Calculated properties

crystal & space group & system & theory & remark & result & lab value \\
\hline
defect chalcopyrite CdAl2S4 & I-4 & at 4 GPa & TASK & - & theoretical E$_g$^dir 4.604 eV & CdAl2S4 (I-4) at ambient pressure: band gap 3.82 eV (single crystal, 295 K, transmittance and reflectance) \\
ordered AgGa$_{1.75}$Al$_{0.25}$ & Amm2 & - & GGA-PBEsol & - & cell volume per atom 18.9 Å^3/atom & - \\
ZrZn$_2$Ga & P4/mmm & - & rSCAN & - & N(E) within ~0.2 eV of E$_F$ 0.289 states/eV per atom; Fermi-surface average of v$_F$ 6.770 10⁵ m/s & - \\
ordered Ga$_{0.5}$Al$_{0.5}$Sb & P3m1 & -1.5% uniaxial strain along [11-20] & PET-MAD-S 1.6 (machine-learned potential) & - & strain energy 1.600 meV/atom; uniaxial stress (tension positive) -1.183 GPa & - \\
CdSnO$_2$ & P4mm & - & PBE+D3(BJ) & - & unit-cell parameter a 3.968 Å; unit-cell parameter c 4.326 Å; crystallographic density D$_x$ 6.416 g/cm^3; average nearest-neighbor distance 2.221 Å & - \\
TiZrO4 & Pmn21 & - & SevenNet-l3i5 (machine-learned potential) & - & formation energy from the elements -3.12 eV/atom & TiZrO4 (Pbcn): formation enthalpy -2024.1 kJ/mol (298 K) \\
zinc-blende InBi & - & - & r2SCAN meta-GGA & - & formation energy from the elements -0.08 eV/atom & - \\
zinc-blende CuCl & - & +2% uniaxial strain along [001] & GGA-PBEsol & - & strain energy 0.387 meV/atom; uniaxial stress (tension positive) 0.358 GPa & - \\
NbSiC$_2$ & P3m1 & P3m1 order with 25% unlike pairs & GGA-PBEsol & - & unit-cell parameter a 3.196 Å; unit-cell parameter c 10.94 Å; crystallographic density D$_x$ 4.977 g/cm^3; average nearest-neighbor distance 1.962 Å & - \\
TiSiC$_2$ & P3m1 & - & revPBE & - & electron effective mass m* 0.75 m_e & - \\
ordered Al$_{0.25}$Ga$_{0.75}$N & P$\bar{4}$3m & - & LAK & - & electron effective mass m* 0.23 m_e & - \\
ordered W$_{0.5}$Mo$_{0.5}$O$_3$ & - & sheet & SCAN & doubtful: it includes the strain energy of another functional's geometry & formation energy from the elements -2.12 eV/atom & - \\
AuAg$_2$In & P3m1 & +2.4% biaxial strain in the (11-20) plane & r2SCAN+D3(BJ) & doubtful & Fermi-surface average of v$_F$ 10.37 10⁵ m/s & - \\
BaCaTi2O6 & P4/mmm & at 4 GPa & r2SCAN meta-GGA & - & theoretical bandgap 2.30 eV & - \\
ordered GeS$_{0.75}$Se$_{0.25}$Te & P3m1 & - & r2SCAN meta-GGA & - & N(E) within ~0.4 eV of E$_F$ 0.588 states/eV per atom & - \\
NaBaBi & P$\bar{6}$2m & +2.25% biaxial strain in the (0001) plane & GGA-PBEsol & - & strain energy 4.790 meV/atom; average in-plane stress (tensile positive) 0.981 GPa & - \\
ordered W$_{0.5}$Mo$_{0.5}$S$_3$ & Amm2 & - & HSE03 & - & theoretical bandgap 0.00 eV & - \\
Mg$_5$Al & P2/m & - & GGA-PBE & - & formation energy from the elements 0.01 eV/atom & - \\
HfZr2TiO8 & C222 & -1.6% uniaxial strain along [001] & r2SCAN meta-GGA & without LO-TO splitting & ω$_{max}$(Γ) 826 1/cm & - \\
Fe$_3$Co$_3$Si$_2$ & R3m & - & GGA-PBEsol & - & total magnetic moment per atom 1.30 Bohr magnetons per atom & Fe1.5Co1.5Si (alloy, Fm-3m): saturation moment per atom 1.405 μB (1.8 K, SQUID magnetometry) \\
Ti$_3$Bi & P6$_3$/mmc & - & DFT-LDA & - & N(E) within ~0.2 eV of E$_F$ 1.515 states/eV per atom & - \\
TiHfCN & P4/mmm & -0.8% uniaxial strain along [001] & DFT-LDA & - & N(E) within ~0.2 eV of E$_F$ 0.300 states/eV per atom; Fermi-surface average of v$_F$ 6.499 10⁵ m/s & - \\
Si2CGe & P3m1 & at 4 GPa & GFN1-xTB (tight binding) & - & N(E) within ~0.2 eV of E$_F$ 0.060 states/eV per atom & - \\
ordered PdGe$_{0.5}$Si$_{0.5}$ & Pmc2$_1$ & +5.4% shear strain between [001] and [100] & rSCAN & - & N(E) within ~0.2 eV of E$_F$ 0.273 states/eV per atom & - \\